How well do first-principles methods describe K2ZnBr4 (P21)?

Volume. Experiment gives 32.63 Å³/atom (144 K, diffraction). Calculations give 32.05 Å³/atom with r2SCAN+rVV10.